NaAlBiH (space group P63mc) / PBEsol / lowest zone-centre optic mode frequency (negative when imaginary) 31.82 cm-1
ZrTaSeTe3 (space group P3m1), +1% (0001) biaxial strain / rVV10 / lowest zone-centre optic mode frequency (negative when imaginary) 23.84 cm-1
ScNb4Cu (space group P4/mmm), using the ScZr4Cu cell parameters / r2SCAN / electronic density of states near the Fermi level (within about 0.2 eV) 1.548 states/eV per atom / direction-averaged Drude plasma frequency 3.813 eV / ab-plane unscreened plasma frequency 4.116 eV / bare c-axis plasma frequency ω_p,c 3.122 eV / directionally averaged resistivity–mean free path product 10.33 10⁻¹⁶ Ω m² / product of resistivity and electron mean free path in the ab plane 8.579 10⁻¹⁶ Ω m²
WVSe2Te2 (space group P3m1) / rVV10 / magnetic moment 0.1 μ_B/atom
ZnGePAs (space group Cc) / r2SCAN (remark: doubtful) / conduction-band effective mass 0.22 mₑ
PdPtSi2 (space group Pmc21) / PBEsol / elastic Debye temperature θ_D 370.0 K
TaAlB4 (space group P6/mmm) / MACE-MPA-0 (machine-learned potential) / stiffness matrix element C44 73.63 GPa / Poisson's ratio (Voigt–Reuss–Hill average) 0.304 / longitudinal wave speed c_L in a polycrystal 7.285 km s⁻¹ / transverse sound velocity v_t of the polycrystalline aggregate 3.863 km s⁻¹ / elastic Debye temperature θ_D 623.2 K
tetragonal rutile tin dioxide, under biaxial strain of +3% in the (100) plane, other dimensions fixed / HSE06 / calculated band gap E_g 2.2 eV; vs measured: unstrained SnO2 (P42/mnm): band gap = 3.5 eV (approximate)
Pb2HgSSe2 (space group P3m1) / r2SCAN (remark: doubtful) / hole effective mass m_h* harmonically averaged over directions 0.261 mₑ
Cu2Zn3 (space group P-3m1), on the lattice of Cu2Al3 / PBEsol / (ρλ)_c 7.637 10⁻¹⁶ Ω m²
TaNbGe (space group Fmmm), uniaxial [001] strain of +1% / WC / calculated band gap E_g 0.0 eV
Sr2SCl2 (space group P-3m1), on the lattice of Ca2SCl2 / HSE06+D3 / average nearest-neighbor distance ⟨d_NN⟩ 2.827 Å / mean bond length between the Sr site and its 6 nearest neighbours 2.868 Å
elpasolite cesium silver bismuth bromide, at 4 gigapascals / HSE06 / lattice parameter a 10.93 Å / mass per unit volume 5.402 g/cm³ / average nearest-neighbor distance ⟨d_NN⟩ 2.935 Å / shortest Bi–X distance (X in the first shell) 2.772 Å / longest Bi bond length in the first coordination shell 2.772 Å / volume change -12.15 %; vs measured: Cs2AgBiBr6 (cubic double perovskite, Fm-3m) at ambient pressure: a = 11.25 Å (powder X-ray diffraction)
Mg2LaHgP3 (space group P63/mmc), uniaxially strained by +2.4% along [11-20], zero transverse strain / PBEsol (remark: doubtful: differences from other cells or methods may come from unequal k-meshes, smearings or other settings) / lowest zone-centre optic mode frequency (negative when imaginary) 19.73 cm-1
RbNaPtC2 (space group P3m1) / r2SCAN / lattice parameter a 5.085 Å / c-axis length 5.185 Å / mass per unit volume 4.685 g/cm³ / average nearest-neighbor distance ⟨d_NN⟩ 2.099 Å / mean interatomic distance between sodium and its 12 nearest neighbouring atoms 3.440 Å
PdSiS3 (space group C2/m), uniaxial [010] strain of -2.25% / rVV10 / lowest zone-centre optic mode frequency (negative when imaginary) 53.74 cm-1
indium bismuthide (InBi) (space group P4/nmm) / PBEsol (remark: doubtful: it relaxed to a cell whose proportions differ from the given one's by over 8%) / electronic density of states near the Fermi level (within about 0.2 eV) 0.290 states/eV per atom / avg. Fermi velocity v_F 6.614 10⁵ m/s / polycrystalline shear modulus in the Voigt-Reuss-Hill approximation 19.78 GPa / polycrystalline Young's modulus (Hill) 51.12 GPa / stiffness matrix element C11 66.49 GPa / stiffness matrix element C12 41.23 GPa
Zn3Ru (space group P63/mmc) / PBEsol+DMFT / calculated band gap E_g 0.0 eV
Cu3AsTe4 (space group I-42m) / PET-OMat-S (machine-learned potential) (remark: without LO-TO splitting) / highest optical phonon frequency at Γ 183 cm-1
Li4Sr3SnGeN6 (space group Cm) / PBEsol (remark: without LO-TO splitting) / highest optical phonon frequency at Γ 727 cm-1
RhNiSb (space group P4/nmm) / r2SCAN / phonon-limited in-plane resistivity ρ_ab at 300 K 11.98 μΩ·cm / phonon-limited resistivity along the c axis at 300 K 15.57 μΩ·cm / total EPC strength λ 0.110 / electronic mean free path ℓ at 300 K 24.59 nm
ZrGe2O6 (space group P-31m) / PET-MAD-S 1.6 (machine-learned potential) / atomic volume 10 A^3/atom
dicobalt nitride (Co2N) (space group Pnnm), +2.4% (001) biaxial strain / PBEsol+DMFT / maximum PM-phase persistent d-shell moment 0.338 μB / maximum equal-time d-shell moment 1.564 μB / effective mass enhancement 1.712
Cd2SSe (space group P-4m2) / r2SCAN / lowest zone-centre optic mode frequency (negative when imaginary) 38.25 cm-1